DFT results

## cubic SbZn3 in Pm-3m
LDA results
atomic volume: 16.9 Å^3/atom

## orthorhombic ordered NbW0.5Mo0.5 in Cmm2, +0.8% axial strain in the [100] direction
PET-MAD-S 1.6 (machine-learned potential) results
atomic volume: 17.0 Å^3/atom

## orthorhombic GeSnO3 in Amm2
r2SCAN results
atomic volume: 13.3 Å^3/atom

## CuZn2Te3 in P3m1, at 2 GPa
PET-MAD-S 1.6 (machine-learned potential) results
atomic volume: 26.3 Å^3/atom

## monoclinic Sn2HfGeSi2N8 in Cm, -1.6% axial strain in the [001] direction
PBEsol results
atomic volume: 10.9 Å^3/atom

## cubic platinum in Im-3m
r2SCAN results
atomic volume: 15.6 Å^3/atom
observed: Pt (Fm-3m): volume 15.08 Å³/atom (diffraction)

## Zn2SSe in Pmn21
r2SCAN results
atomic volume: 21.1 Å^3/atom

## orthorhombic Fe5Co2 in Fmmm, biaxial ε∥ = -1.2%, (001) plane
PET-OMat-S (machine-learned potential) results
atomic volume: 11.2 Å^3/atom

## orthorhombic TiNiSi4 in Amm2
SevenNet-l3i5 (machine-learned potential) results
atomic volume: 13.4 Å^3/atom

## tetragonal NaCoNbO4 in P4322
PBE+U results
atomic volume: 12.6 Å^3/atom

## monoclinic ordered Hf0.25Zr0.75Se2 in C2/m, +2.4% axial strain in the [100] direction
r2SCAN results
atomic volume: 26.5 Å^3/atom

## tetragonal TaW3Si8 in I4/mmm, +3% axial strain in the [001] direction
MACE-MPA-0 (machine-learned potential) results
atomic volume: 13.9 Å^3/atom

## rhombohedral La4HfZr2O12 in R-3, -1% axial strain in the [11-20] direction
PBEsol results
atomic volume: 13.4 Å^3/atom

## monoclinic MnB2O4 in C2/c
PBE+U results
atomic volume: 8.7 Å^3/atom

## GeSc4Te7 in P-3m1, +1.6% biaxial strain in the (0001) plane
vdW-DF-cx results
atomic volume: 29.7 Å^3/atom

## cubic osmium(VI) oxide in Pm-3m
r2SCAN results
atomic volume: 13.0 Å^3/atom

## In8TeSeS6 in Cm, -0.5% biaxial strain in the (010) plane
PBE results
atomic volume: 27.6 Å^3/atom

## monoclinic Sn3GeSi2N8 in Pm, biaxial ε∥ = +0.75%, (100) plane
PET-OMAD-S+D3(BJ) (machine-learned potential) results
atomic volume: 13.2 Å^3/atom

## monoclinic RuFeTe2Se2 in P2/m, biaxial ε∥ = +1%, (100) plane
PBE results
remark: doubtful
atomic volume: 20.4 Å^3/atom

## Ga2Al2Sb3As in R3m, +0.5% biaxial strain in the (11-20) plane
PBE results
atomic volume: 28.7 Å^3/atom

## InGaAsSb in Pmm2
PET-MAD-S 1.6 (machine-learned potential) results
atomic volume: 28.6 Å^3/atom

## wurtzite-derived magnesium germanium nitride
PBEsol results
atomic volume: 11.8 Å^3/atom

## β-NiGa, biaxial ε∥ = -1%, (110) plane
vdW-DF2 results
atomic volume: 13.7 Å^3/atom
observed: unstrained NiGa (Pm-3m): volume 12.02 Å³/atom (diffraction)

## orthorhombic ordered W0.5Mo0.5 in Cmmm, biaxial ε∥ = +2.4%, (100) plane
PBEsol results
atomic volume: 16.0 Å^3/atom

## monoclinic Al4Ga4P5As3 in Cm
GFN1-xTB (tight binding) results
atomic volume: 22.1 Å^3/atom

## stannite-type copper zinc tin sulphide
rev-vdW-DF2 results
remark: doubtful
atomic volume: 20.1 Å^3/atom
observed: Cu2ZnSnS4 (I-4): volume 20.02 Å³/atom (293 K, diffraction)

## rhombohedral GaAl6As6Sb in R3m
MACE-MPA-0 (machine-learned potential) results
atomic volume: 24.2 Å^3/atom

## orthorhombic Sn3SiGe2 in Imm2, biaxial ε∥ = -2%, (001) plane
GFN1-xTB (tight binding) results
atomic volume: 27.8 Å^3/atom

## trigonal ordered Cd0.25Zn0.75Te in P3m1
optB88-vdW results
atomic volume: 31.7 Å^3/atom

## Co3NiSi8 in C2/m, -0.5% uniaxial strain along [010]
r2SCAN results
atomic volume: 12.5 Å^3/atom

## hexagonal NiCoIn in P63/mmc
MACE-MPA-0 (machine-learned potential) results
atomic volume: 14.1 Å^3/atom

## Ru2AlNi in P2/m, at 5 GPa
r2SCAN results
atomic volume: 12.7 Å^3/atom